First-principles data

YGaAl2N4 (space group Pm), neutral N vacancy (next to 3 Al), 32-atom cell
functional: DFT-HSE06
largest displacement of a host atom: 0.192 Å

TiTa5W6 intermetallic (space group C2/m), neutral O in an interstitial position (O_i), 24-atom supercell
functional: DFT-HSE06
DOS within ~0.4 eV of E_F: 0.540 states/eV per atom

nickel zirconium germanide (Ni2Zr2Ge3) (space group Cmcm), (110) face, 7.6 Å slab
functional: HISS
work function Φ: 3.6 eV

Ni9In2Sn (space group P4/mmm)
functional: DFT-PBEsol
remark: doubtful: two programs disagree under PBEsol
DOS within ~0.4 eV of E_F: 1.106 states/eV per atom

VRh3 (space group Pm-3m), Hf substituting for V, 1 in 8
functional: DFT-PBEsol
DOS within ~0.4 eV of E_F: 0.724 states/eV per atom

CaPtSn intermetallic (space group P-62m)
functional: DFT-r2SCAN
mean atomic volume: 22 Å3/atom

B19 TiAu (space group Pmma)
functional: DFT-r2SCAN
DOS within ~0.4 eV of E_F: 0.750 states/eV per atom
degree of spin polarisation around E_F: 18.94 %
Voigt–Reuss–Hill shear modulus: 50.87 GPa
isotropic Young's modulus in the Voigt–Reuss–Hill (VRH) scheme: 136.7 GPa
maximum atom-resolved spin moment: 0.985 Bohr magnetons
Poisson's ratio from the Hill-averaged bulk and shear moduli: 0.343
experiment: ordered moment = 0.15 μB (for Ti, at 2 K, by neutron diffraction, on a polycrystal)

SrAg3Ga (space group I4mm)
functional: r2SCAN+SOC
DOS within ~0.2 eV of E_F: 0.447 states/eV per atom